Formula  Space group  System  experimental value  Method  Remark  Result
monoclinic Al2Ga2N2AsP  P2  +1.5% biaxial strain parallel to (001)  -  DFT (PBE)  doubtful  density of states within about 0.2 eV of the Fermi level 0.109 states/eV per atom
RbLaS2  R-3m  -2% biaxial strain in the (0001) plane  -  DFT (PBE)  -  strain normal to the (0001) plane 1.448 %
tetragonal GaSc2N3  I4/mmm  at the lattice parameters of Sc2InN3  -  DFT (PBE)  -  mean distance to the nearest neighbour 2.248 Å; mean distance from the Ga site to its 6 nearest neighbours 2.279 Å
orthorhombic In3SbBi2  Pmm2  +2% biaxial strain parallel to (001)  -  DFT (PBEsol)  doubtful  density of states within about 0.4 eV of the Fermi level 0.340 states/eV per atom
tetragonal barium titanate  -  -  formation enthalpy -3.4405 eV/atom (298 K)  DFT (PBEsol)  -  formation energy -3.22 eV per atom
trigonal PbCdTe2  P3m1  -  -  DFT (PBEsol)  without LO-TO splitting  highest zone-center phonon frequency 145 cm⁻¹
NiCuZn2  Pmmm  -1.2% biaxial strain in the (010) plane  -  DFT (PBEsol)  -  density of states within about 0.2 eV of the Fermi level 0.420 states/eV per atom; mean Fermi velocity 6.418 10⁵ m/s
trigonal BAlAsSb  P3m1  -  -  DFT (PBEsol)  -  lattice constant a 3.761 Å; lattice constant c 6.688 Å; density 4.752 g/cm³; mean distance to the nearest neighbour 2.312 Å
orthorhombic hafnium germanate  Pmn21  -  -  r2SCAN meta-GGA  -  hole mass (harmonic mean over directions) 1.740 m_e
tetragonal AlGaNi6  P4/mmm  +2% biaxial strain parallel to (001)  -  PET-OMat-S (machine-learned potential)  -  energy relative to the unstrained cell 4.955 meV/atom; mean in-plane stress, positive in tension 3.333 GPa
monoclinic MnCoNa2O4  P2/c  -  -  r2SCAN meta-GGA  -  largest spin moment on one atom 2.990 μB
cubic iron(II,III) oxide  Fd-3m  at 8 gigapascals  Fe3O4 (magnetite, Fd-3m) at ambient pressure: saturation moment per atom 0.586 μB (0 K)  DFT (PBEsol)  -  net magnetic moment 0.57 μB per atom
wüstite (iron(II) oxide)  -  -  volume 10.12 Å³/atom (298 K, diffraction)  MACE-MPA-0 (machine-learned potential)  -  volume 11.1 Å³ per atom
orthorhombic Ca2Sr2As2O  Cmm2  -  -  PBE0@PBE  -  calculated band gap 2.70 eV
triclinic Al3GaIn2P2N4  P1  +2.4% biaxial strain parallel to (001)  -  rev-vdW-DF2  -  calculated smallest direct gap 1.052 eV
trigonal GeSi3O8  P321  P321 site ordering, fraction of unlike pairs = 50%  -  rigid-ion Morse (force field)  -  volume 17.6 Å³ per atom
trigonal Sc2Ge2Te5  P-3m1  -3% biaxial strain parallel to (0001)  -  DFT-LDA  without LO-TO splitting  highest zone-center phonon frequency 265 cm⁻¹
rhombohedral Al10MoNb  R-3  -3% strain along [0001], no Poisson relaxation  -  DFT (PBE)  -  density of states within about 0.4 eV of the Fermi level 0.201 states/eV per atom
AgCrS2  P-3m1  on the lattice of NaCrS2  -  LDA+U  -  net magnetic moment 0.75 μB per atom
C54 TiGe2  Fddd  -  volume 15.97 Å³/atom (diffraction)  r2SCAN meta-GGA  -  volume 15.8 Å³ per atom
trigonal NbVN2  P3m1  at 1.5 gigapascals  -  DFT (PBE)  -  change in volume -0.673 %
orthorhombic YLaTe6  Amm2  -  -  DFT-LDA  -  formation energy -1.04 eV per atom
YScGa2N4  Cm  -  -  PET-OMAD-S (machine-learned potential)  without LO-TO splitting  highest zone-center phonon frequency 636 cm⁻¹
trigonal ZnMgO2  P3m1  -3% biaxial strain parallel to (10-10)  -  CHGNet 0.3.0 (machine-learned potential)  -  energy relative to the unstrained cell 15.84 meV/atom; mean in-plane stress, positive in tension -8.957 GPa